Q: What does DFT (PBE) give for rock-salt PbTe in Fm-3m?
A: The shear modulus (Hill average) is 24.05 GPa, the Young's modulus (Hill average) is 59.75 GPa, the elastic constant C11 is 104.5 GPa, the elastic constant C12 is 5.65 GPa and the elastic constant C44 is 14.17 GPa.
When it is measured, the shear modulus is 21.1 GPa (rock salt, ultrasonic sound velocity), the Young's modulus is 58 GPa, the C11 is 108 GPa (303.2 K, measured by Houston et al.), the C12 is 7.7 GPa (altaite, 298 K) and the C44 is 13.43 GPa (rock salt, 300 K).

Q: What does DFT (PBEsol) give for spinel MgRh2O4 in Fd-3m, cubic (uniaxial [001] strain of -1%) (remark: doubtful)?
A: The electron effective mass is 0.57 electron masses.

Task: estimate the DFT (PBEsol) result for TiSiC2 in P63mc.
Answer: volume 12 Å³ per atom

Q: What does SevenNet-l3i5 (machine-learned potential) give for rhombohedral TlInSSe in R3m, rhombohedral?
A: The elastic constant C44 is 18.85 GPa, the Poisson's ratio (Hill average) is 0.320, the longitudinal speed of sound in a polycrystal is 3.125 km/s, the transverse speed of sound in a polycrystal is 1.607 km/s and the elastic Debye temperature is 180.0 K.

Task: estimate the MACE-MPA-0 (machine-learned potential) result for rhombohedral GaAlO3 in R3c, rhombohedral (uniaxial [1-100] strain of -1%).
Answer: volume 9 Å³ per atom

Q: What does DFT (PBEsol) give for BaZr3O6 in P4/mmm?
A: The density of states within about 0.2 eV of the Fermi level is 0.531 states/eV per atom.

Task: estimate the DFT (PBE) result for orthorhombic RuWO5 in Pmma, orthorhombic.
Answer: lattice constant a 6.922 Å, lattice constant b 3.762 Å, lattice constant c 6.271 Å, density 7.421 g/cm³ and mean distance to the nearest neighbour 1.911 Å

Task: estimate the DFT (PBE) result for rhombohedral ordered Sc0.5In0.5N in R-3m, rhombohedral (uniaxial [0001] strain of +3%).
Answer: static dielectric constant 58

Task: estimate the hybrid DFT (HSE06) result for ZnCd3Se4 in I-42m.
Answer: calculated band gap 1.5 eV

Task: estimate the DFT-LDA result for orthorhombic Nb3MoO8 in Cmmm, orthorhombic.
Answer: density of states within about 0.4 eV of the Fermi level 0.493 states/eV per atom and largest spin moment on one atom 0.000 μB

Q: What does DFT (PBEsol) give for tetragonal barium dioxide in I4/mmm, tetragonal (biaxially strained by +0.8% in the (100) plane)?
A: The volume is 16 Å³ per atom.
Measurements on unstrained BaO2 (I4/mmm) find a volume of 16.33 Å³/atom (diffraction).

Task: estimate the DFT (PBE) result for ilmenite-type MnNiO3 in R-3 (+1.6% biaxial strain in the (0001) plane).
Answer: largest spin moment on one atom 2.398 μB
In the lab, unstrained MnNiO3 (R-3) shows an ordered moment of 2.2 μB (for Mn, neutron diffraction).

Q: What does PBE+U give for NiRhF5 in Cmcm?
A: The lattice constant a is 3.829 Å, the lattice constant b is 10.15 Å and the lattice constant c is 9.660 Å.

Task: estimate the PBE0@PBE result for trigonal ordered Hg0.5Mg0.5S in P3m1, trigonal (uniaxial [0001] strain of -2%).
Answer: calculated band gap 2.4 eV

Q: What does DFT (PBEsol) give for tetragonal Mo2CuAl in P4/mmm, tetragonal?
A: The density of states within about 0.2 eV of the Fermi level is 0.501 states/eV per atom and the mean Fermi velocity is 5.533 10⁵ m/s.

Task: estimate the DFT (PBEsol) result for Ti2ZrCN2 in P3m1 (-2% uniaxial strain along [1-100]).
Answer: density of states within about 0.2 eV of the Fermi level 0.364 states/eV per atom, energy relative to the unstrained cell 5.925 meV/atom and uniaxial stress, positive in tension -8.825 GPa

Q: What does DFT-LDA give for trigonal SiGe2 in P-3m1, trigonal?
A: The formation energy is 0.0 eV per atom.

Q: What does PBE+U give for orthorhombic AgTlCrO3 in Pnma, orthorhombic?
A: The formation energy is -1.3 eV per atom.

Task: estimate the DFT (r2SCAN) result for SnSiGe2 in P-4m2.
Answer: volume 25 Å³ per atom

Task: estimate the r²SCAN+rVV10 result for B2Te3 in R-3c.
Answer: electron effective mass 0.21 electron masses

Q: What does MACE-MPA-0 (machine-learned potential) give for rhombohedral AlNbN2 in R-3m, rhombohedral?
A: The volume is 10 Å³ per atom.

Q: What does mBJ give for orthorhombic PbAl2HfO6 in Imm2, orthorhombic?
A: The hole mass (harmonic mean over directions) is 1.465 m_e.

Task: estimate the PBE+D3(BJ) result for hexagonal BiNbC2 in P63mc, hexagonal.
Answer: volume 18 Å³ per atom

Task: estimate the DFT (PBE) result for SiCO4 in C2.
Answer: formation energy -1.8 eV per atom